DFT results

We ran r2SCAN+rVV10 on Cs2Pd3Bi2 in C2/m and found that its average volume per atom is 31 Å³ per atom.
We ran r2SCAN+rVV10 on Li5InSn in R3m and found that its average volume per atom is 18 Å³ per atom.
When Sb4AsTe7 in P-3m1 is calculated with optB86b-vdW, the average volume per atom is 31 Å³ per atom.
Measurements on RbBe2BO3F2 (R32) find a volume of 12.53 Å³/atom (293 K, diffraction). When RbBe₂BO₃F₂ in R32 is calculated with r2SCAN+rVV10, the average volume per atom is 12 Å³ per atom.
We ran DFT-r2SCAN on ordered In₀.₅Ga₁.₅O₃ in R3 and found that its average volume per atom is 10 Å³ per atom.
We ran DFT-r2SCAN on Cu2Ta4O11 in C2/c and found that its average volume per atom is 12 Å³ per atom.
When Hf₃SrN₄ in P6₃/mmc is calculated with DFT-PBEsol, the average volume per atom is 13 Å³ per atom.
Experiment gives K2SrP4O12 (I-4) a volume of 14.83 Å³/atom (diffraction). When K2SrP4O12 in I-4 is calculated with DFT-r2SCAN, the average volume per atom is 15 Å³ per atom.
We ran DFT-r2SCAN on Ti₄CaO₉ in P4/n and found that its average volume per atom is 12 Å³ per atom.
When LaCuSbO in P4/nmm is calculated with DFT-r2SCAN, the average volume per atom is 21 Å³ per atom.
We ran DFT-r2SCAN on In₂AgSm in I4/mmm and found that its average volume per atom is 24 Å³ per atom.
When Al₇Mg in Fm3̄m is calculated with DFT (LDA), the average volume per atom is 16 Å³ per atom.
We ran vdW-DF-cx on GaPtSr₂ in Amm2 and found that its average volume per atom is 28 Å³ per atom.
As measured, SnPtTi (F-43m) has a volume of 19.48 Å³/atom (diffraction). When half-Heusler SnPtTi is calculated with r2SCAN+rVV10, the average volume per atom is 20 Å³ per atom.
We ran DFT (LDA) on pyrochlore La2Hf2O7 in Fd-3m and found that its average volume per atom is 14 Å³ per atom.
When ordered CuGaTe₀.₅Se₁.₅ in C2 is calculated with DFT-r2SCAN, the average volume per atom is 23 Å³ per atom.